crystal, symmetry, system, functional, remark, highest optical phonon frequency at Γ [cm^-1], measured
CuAg₂SiTe₄, #121, +2% uniaxial strain along [001], r²SCAN, without LO-TO splitting, 320, -
Pt5Ga, P-62m, -, GGA-PBEsol, without LO-TO splitting, 185, -
TiTaMnNi, F-43m, -0.5% biaxial strain in the (001) plane, GGA-PBEsol, without LO-TO splitting, 262, -
SnCdLi₂Se₂Te₂, #5, on the lattice of Li2CdGeSe2Te2, r²SCAN, without LO-TO splitting, 397, -
Cd₂MgSe₃, #36, +2% biaxial strain in the (001) plane, HISS, without LO-TO splitting, 272, -
YLaMg₄, #216, -4.5% biaxial strain in the (110) plane, GGA-PBEsol, without LO-TO splitting, 356, -
AlAsO₄, #152, -0.75% biaxial strain in the (0001) plane, HSE, without LO-TO splitting, 1050, -
Hf₂C, #164, on the lattice of Ta2C, GGA-PBEsol, without LO-TO splitting, 649, -
ZnAgLiSiSe₃Te, #1, -, HSE, without LO-TO splitting, 423, -
delafossite AlCuO₂, #166, -2% uniaxial strain along [0001], r²SCAN, without LO-TO splitting, 810, "unstrained AlCuO2 (rhombohedral delafossite, R-3m): highest zone-centre phonon = 767.2 cm⁻¹ (Raman spectroscopy)"
Ta₄W₅, #12, -, GGA-PBEsol, without LO-TO splitting, 204, -
OsKCsO₄, #82, on the lattice of CsRbOsO4, HSE, without LO-TO splitting, 920, -
Nb₂FeSr₃O₉, #164, -, MACE-MPA-0 (machine-learned potential), without LO-TO splitting, 751, -
PdRhO₂ delafossite, -, "-3% uniaxial strain along [11-20], other dimensions held", PET-OMat-S (machine-learned potential), without LO-TO splitting, 662, "unstrained PdRhO2 (delafossite, R-3m): highest zone-centre phonon = 664 cm⁻¹ (A1g, highest of Raman-active modes only, Raman scattering)"
HgMgTe₂, #115, -0.5% biaxial strain in the (001) plane, PET-OMat-S+D3(BJ) (machine-learned potential), without LO-TO splitting, 255, -
MgCaTe₂, #166, -, GGA-PBEsol, without LO-TO splitting, 246, -
NaSnAs, P3m1, -, HSE, without LO-TO splitting, 225, -
Ca2AgCuP2, P-6m2, -, r²SCAN, without LO-TO splitting, 313, -
LaMo2Si2C, P4/mmm, -, r²SCAN, without LO-TO splitting, 509, -
Ca₄GeSe₅, #79, -, HSEsol, without LO-TO splitting, 213, -
Al₇Co, #10, -, HSE, without LO-TO splitting, 417, -
Pd₇Ti, #225, -, SevenNet-l3i5 (machine-learned potential), without LO-TO splitting, 237, -
zinc-blende BP, #216, -1% uniaxial strain along [110], GGA-PBEsol, without LO-TO splitting, 821, "unstrained BP (zinc blende, F-43m): highest zone-centre phonon = 794 cm⁻¹ (300 K, Raman scattering)"
Pd₂LaSbAs, #63, on the lattice of LaMn2SbAs, r²SCAN, without LO-TO splitting, 172, -